Calculated properties

crystal & symmetry & measured & functional & atomic volume [Å³/atom] \\
\hline
Fe3Ni4 & C2/m, #12 & - & PBE & 11 \\
ZrSiGeO6 & P2, #3 & - & PBE & 19 \\
chalcopyrite copper gallium diselenide & - & volume 21.76 Å³/atom (293 K, diffraction) & PET-MAD-S 1.6+D3(BJ) (machine-learned potential) & 21 \\
GeSc2SeS3 & Imm2, #44 & - & PBE & 22 \\
wurtzite gallium phosphide & - & GaP (F-43m): volume 20.24 Å³/atom (diffraction) & PET-OMat-S+D3(BJ) (machine-learned potential) & 20 \\
ordered Ge0.125Si0.875 & Pm, #6 & - & PBEsol & 20 \\
Li4H3O3Cl & P21/m, #11 & - & SevenNet-0 (machine-learned potential) & 11 \\
InGaAlN3 & P3m1, #156 & - & PBEsol & 12 \\
HfMoCN & P3m1, #156 & - & r²SCAN & 11 \\
Ta3B2Si & C2/m, #12 & - & LDA & 13 \\
MgO (magnesium oxide) & Fm-3m, #225 & volume 9.34 Å³/atom (296 K, diffraction) & PBE+D3(BJ) & 9 \\
vanadium dioxide(B) & - & volume 11.42 Å³/atom (diffraction) & MACE-MPA-0 (machine-learned potential) & 12 \\
YCl3 (yttrium chloride) & P63/m, #176 & YCl3 (C2/m): volume 31.05 Å³/atom (diffraction) & PBEsol & 23 \\
InAl2P3 & I-4m2, #119 & - & PET-OMAD-S (machine-learned potential) & 22 \\
InAl2 & P-3m1, #164 & - & LDA & 19 \\
MoSeTe & P3m1 & - & rev-vdW-DF2 & 23 \\
CdMg3Zn2O6 & P1, #1 & - & PBEsol & 13 \\
Ta3NbV2N6 & P3 & - & PBE & 11 \\
NbMn & Cmmm & - & PBE & 15 \\
Ga4AlP2As3 & Cm & - & PBEsol & 22 \\
In4Al3GaP8 & P3m1, #156 & - & MACE-MPA-0 (machine-learned potential) & 24 \\
Sc2O3 (scandium oxide) & R-3c, #167 & Sc2O3 (Ia-3): volume 11.80 Å³/atom (diffraction) & rigid-ion Morse (force field) & 12 \\
ScNbO4 (scandium niobate) & Cmc21, #36 & - & MACE-MPA-0 (machine-learned potential) & 13 \\
ordered Ta1.5Nb0.5O5 & Cm, #8 & - & SevenNet-l3i5 (machine-learned potential) & 14 \\